Computed values

Task: estimate the DFT (r2SCAN) result for orthorhombic As2CaNa2Zn in Pmc21.
Answer: NN Zn–As separation 2.55 Å, NN Na–As separation 2.85 Å and NN Ca–As separation 2.95 Å

Q: What does DFT (r2SCAN) give for orthorhombic CoCuPtS4 in Imma?
A: The copper electric field gradient (Vzz) is 0.41 ×10²¹ V/m², the ηQ(Cu) is 0.93, the abs(CQ) for Cu is 2.17 MHz, the highest NQR transition frequency for Cu is 1.23 MHz, the cobalt electric field gradient (Vzz) is -3.38 ×10²¹ V/m² and the ηQ(Co) is 0.32.

Q: What does DFT (r2SCAN) give for monoclinic As2K2O8Th in P21/c?
A: The NN As–O separation is 1.68 Å, the NN Th–O separation is 2.38 Å and the NN K–O separation is 2.63 Å.

Task: estimate the DFT (r2SCAN) result for tetragonal B2GeIr5Zn2 in P4/mbm.
Answer: NN Ir–B separation 2.16 Å, NN Ir–Ge separation 2.55 Å and NN Zn–B separation 2.65 Å

Q: What does DFT (r2SCAN) give for orthorhombic Ga2NiTm in Cmcm?
A: The Tm 5d orbital occupancy per atom is 2.2, the Tm 5d-band center vs. EF (occupied states) is -2.67 eV, the Ni 3d orbital occupancy per atom is 8.8, the Ni 3d-band center vs. EF (occupied states) is -2.01 eV, the Ga 4s orbital occupancy per atom is 1.1 and the Ga 4s-band center vs. EF (occupied states) is -6.76 eV.

Q: What does DFT (r2SCAN) give for tetragonal Pd4Pt5Rh in P4/mmm?
A: The absorptive part ε2 of the interband dielectric function averaged from 800 to 2500 nm is 60.

Task: estimate the DFT (r2SCAN) result for Sc4RuCu3 in P4/mmm.
Answer: ε″ (interband, 3 eV) 8.3 and ε″ (interband, 5 eV) 8.6

Experiment gives AlCNb2 (P63/mmc) a longitudinal speed of sound of 7165 m/s (211 MAX phase), a transverse speed of sound of 4.306 km/s (polycrystal, ultrasonic speeds of sound) and a Debye temperature of 577 K (polycrystal, from elastic constants, ultrasonic speeds of sound).
Q: What does DFT (r2SCAN) give for AlCNb2 MAX phase in P63/mmc (remark: metallic, and in good metals electrons carry most of the heat)?
A: The Wiedemann–Franz electronic thermal conductivity at 300 K is 45 W/(m K), the Pugh's ratio B/G is 1.55, the longitudinal speed of sound is 7.34 km s⁻¹, the transverse sound velocity is 4.32 km s⁻¹, the Debye velocity is 4.79 km s⁻¹, the Debye temp. is 584 K and the minimum phonon thermal conductivity is 1.5 W/(m K).

Q: What does DFT (r2SCAN) give for tetragonal O4RuSb in I41md?
A: The abs(CQ) for Sb is 81.6 MHz and the highest NQR transition frequency for Sb is 24.5 MHz.

Q: What does DFT (r2SCAN) give for dolomite-type B2MgO6Sn?
A: The hole effective mass mh* in the (001) plane is 2.5 m_e and the c-axis hole effective mass is 12 m_e.

Task: estimate the DFT (r2SCAN) result for orthorhombic CuIn5La6 in Cmmm.
Answer: unscreened Drude ħω_p 2.38 eV, minimum unscreened plasma energy over polarizations 2.29 eV, lowest plasmon energy ħω_pl 11.46 eV, LSPR quality factor −ε′/ε″ (λ = 633 nm) 0.06, solar absorptance αs (opaque) 41 % and visible light transmission (VLT) through a 10 nm film 22 %

Q: What does DFT (r2SCAN) give for orthorhombic Fe5GaPt6 in Immm?
A: The Drude plasma energy ħΩ_p is 5.23 eV, the RMS Fermi velocity is 5.64 ×10⁵ m/s, the ρ·λ is 14.2 ×10⁻¹⁶ Ω m², the lowest Drude plasma frequency is 4.84 eV, the maximum plasma energy ħω_p is 5.81 eV and the resistivity × MFP along the best axis is 12.8 ×10⁻¹⁶ Ω m².

Task: estimate the DFT (r2SCAN) result for tetragonal PbPu2Ru in P4/mmm.
Answer: atomic volume 24 A^3/atom

Q: What does DFT (r2SCAN) give for rhombohedral Ca2LaNi9 in R-3m?
A: The atomic volume is 14 A^3/atom.

Task: estimate the DFT (r2SCAN) result for orthorhombic Cu5Mg6Rh in Cmmm.
Answer: bandwidth of hyperbolic dispersion 0.00 eV and absorptive part ε2 of the interband dielectric function averaged from 800 to 2500 nm 32

Task: estimate the DFT (r2SCAN) result for Co2Ni3As2 in Ibam.
Answer: net magnetization 0.0 μB/atom